Calculated properties

Mn4Ni3O12Pb (space group R-3, No. 148)
functional: PBE+U
lattice constant a: 10.52 Å
lattice constant c: 6.470 Å

MgS3 (space group Pmm2, No. 25)
functional: PBEsol
remark: doubtful: the k-mesh, or the interpolation on it, may be too coarse
lattice constant a: 4.057 Å
lattice constant b: 4.980 Å
lattice constant c: 3.588 Å
density: 2.760 g/cm³
mean distance to the nearest neighbour: 2.383 Å

Na3S3SbSe (space group R3m, No. 160), (0001)-plane biaxial strain: -1.5%
functional: r²SCAN
lattice constant a: 9.926 Å
lattice constant c: 6.643 Å
density: 3.216 g/cm³
mean distance to the nearest neighbour: 2.576 Å
shortest distance from S to its first shell of neighbours: 2.337 Å
longest distance from S to its first shell of neighbours: 2.337 Å

ordered Ba0.5Ca0.5VO3 (space group P-6m2, No. 187)
functional: PBE
lattice constant a: 5.665 Å
lattice constant c: 4.706 Å
density: 4.765 g/cm³
mean distance to the nearest neighbour: 2.117 Å

Hf3O8Sn (space group P3m1, No. 156), (0001)-plane biaxial strain: +0.8%
functional: LDA
lattice constant a: 6.321 Å
lattice constant c: 10.12 Å
density: 3.711 g/cm³
mean distance to the nearest neighbour: 1.920 Å
shortest distance from Hf to its first shell of neighbours: 1.910 Å
longest distance from Hf to its first shell of neighbours: 1.928 Å

ordered Al0.5In0.5As (space group P3m1, No. 156)
functional: PBEsol
lattice constant a: 4.026 Å
lattice constant c: 20.14 Å
density: 5.140 g/cm³
mean distance to the nearest neighbour: 2.531 Å

AlCo2Nb (space group P4/mmm, No. 123)
functional: PBE
lattice constant a: 2.797 Å
lattice constant c: 6.569 Å
density: 7.681 g/cm³
mean distance to the nearest neighbour: 2.523 Å

PbFCl (space group P63/mmc), +0.5% uniaxial strain along [0001]
functional: PBE
lattice constant a: 4.254 Å
lattice constant c: 8.430 Å
density: 6.579 g/cm³
mean distance to the nearest neighbour: 2.716 Å
shortest distance from Pb to its first shell of neighbours: 2.456 Å
longest distance from Pb to its first shell of neighbours: 2.456 Å
experiment: unstrained PbFCl (matlockite, P4/nmm): density 7.05 g/cm³

BaO4RuSr (space group I4mm, No. 107), (001)-plane biaxial strain: -1%
functional: PBEsol
lattice constant a: 3.852 Å
lattice constant c: 13.18 Å
density: 6.622 g/cm³
mean distance to the nearest neighbour: 2.156 Å
shortest distance from Ru to its first shell of neighbours: 1.927 Å
longest distance from Ru to its first shell of neighbours: 2.119 Å

Mn2O6S (space group P42/mnm, No. 136)
functional: PBE+U
lattice constant a: 4.650 Å
lattice constant c: 8.318 Å

Fe3MnO7Si (space group P63, No. 173)
functional: PBE+U
lattice constant a: 7.986 Å
lattice constant c: 4.894 Å

CN2Ti3 (space group P-3m1, No. 164)
functional: PBE
lattice constant a: 3.024 Å
lattice constant c: 7.405 Å
density: 5.199 g/cm³
mean distance to the nearest neighbour: 2.127 Å
shortest distance from N to its first shell of neighbours: 2.122 Å
longest distance from N to its first shell of neighbours: 2.161 Å

gamma-NOTa, ε_[010] = +2.25%, uniaxial
functional: PBEsol
lattice constant a: 12.92 Å
lattice constant b: 3.953 Å
lattice constant c: 6.673 Å
density: 8.617 g/cm³
mean distance to the nearest neighbour: 1.957 Å
shortest distance from N to its first shell of neighbours: 1.917 Å
experiment: NOTa (C2/m): a = 12.931, b = 3.874, c = 6.698 Å (powder X-ray diffraction, on the paper's own axes)

B3In2N5 (space group Fmm2, No. 42), P = 1.5 GPa
functional: rev-vdW-DF2
lattice constant a: 6.118 Å
lattice constant b: 14.24 Å
lattice constant c: 5.128 Å
density: 4.938 g/cm³
mean distance to the nearest neighbour: 1.572 Å
shortest distance from In to its first shell of neighbours: 1.977 Å

Co2PtPd (space group Pmmm)
functional: PBEsol
lattice constant a: 2.639 Å
lattice constant b: 3.671 Å
lattice constant c: 5.282 Å
density: 13.61 g/cm³
mean distance to the nearest neighbour: 2.615 Å

BTO (BaTiO3) (space group Amm2, No. 38)
functional: LDA
lattice constant a: 3.923 Å
lattice constant b: 5.588 Å
lattice constant c: 5.598 Å
density: 6.311 g/cm³
mean distance to the nearest neighbour: 2.064 Å
shortest distance from Ti to its first shell of neighbours: 1.874 Å
experiment: a = 3.99, b = 5.669, c = 5.682 Å (diffraction, on the paper's own axes); BaTiO3 (phase not stated): density 6.017 g/cm³ (annealed commercial powder, X-ray diffraction)